* Sn3Si5 (space group Pm, no. 6): DFT (PBEsol) (remark: doubtful: it includes the strain energy of another functional's geometry) formation energy 0.14 eV per atom
* ZnCl2 (space group R-3m, no. 166), two-dimensional structure, 1 ML: rev-vdW-DF2 electron affinity 3.52 eV
* Fe2CoNi (space group Cm), (010) surface, 6.3 Å film: DFT (PBE) mean distance to the nearest neighbour 2.399 Å, distance between the film's outermost nuclei 4.918 Å, shortest distance between two atoms 2.351 Å
* B20 NiSi (space group P213), In substituting for Si, 6.25% In: DFT-LDA density of states within about 0.4 eV of the Fermi level 0.377 states/eV per atom
* GaYSc2N4 (space group Pmmm, no. 47): DFT (PBEsol) calculated widest gap near the Fermi level 0.472 eV, calculated gap between filled and empty levels 0.472 eV
* NiLiO2(001) slab (space group I4_1/amd, no. 141), thickness t = 4.2 Å: r2SCAN meta-GGA density of states within about 0.2 eV of the Fermi level 0.528 states/eV per atom
* HgMgSe2 (space group Cm, no. 8), neutral mercury vacancy defect, +2% equibiaxial strain in (10-10) ∥ cubic {211}, supercell size: 36 atoms: r2SCAN meta-GGA calculated widest gap near the Fermi level 0.876 eV, calculated gap between filled and empty levels 0.000 eV
* SnSb2Te4 (space group R-3m), sheet, 2 layers: DFT-LDA electron affinity 4.58 eV
* Ga4SnSiO10 (space group Amm2), N substituting for O (site 2 of 6), 3.33% N: HSE06@PBE calculated gap between filled and empty levels 2.523 eV, net spin moment of the cell 1 μB, largest spin moment on one atom 0.275 μB
* 2H-SiC (space group P6_3mc, no. 186): DFT (PBEsol) volume 10.4 Å³ per atom; vs measured: volume = 10.34 Å³/atom (diffraction)
* wurtzite InAs: DFT (PBE) volume 29.6 Å³ per atom; vs measured: InAs (F-43m): volume = 27.79 Å³/atom (diffraction)
* Li4RhH4 (space group I4/m), O substituting for H, 1 in 16: AM05 density of states within about 0.4 eV of the Fermi level 0.136 states/eV per atom
* AgSbBr4 (space group P2/m, no. 10): PBE+D3(BJ) electron effective mass 0.65 electron masses
* CdPt5As (space group P4/mmm, no. 123), arsenic-site phosphorus, site fraction 1/4: DFT (PBE) (remark: doubtful) density of states within about 0.4 eV of the Fermi level 0.429 states/eV per atom
* SnGeO4(100) slab (space group P-42_1m, no. 113), thickness t = 7.0 Å: rigid-ion Morse (force field) surface energy 2.04 J/m²
* CuCo(11-20) slab (space group P-6m2, no. 187), thickness t = 8.6 Å: DFT (PBEsol) magnetic moment 0.84 μB per atom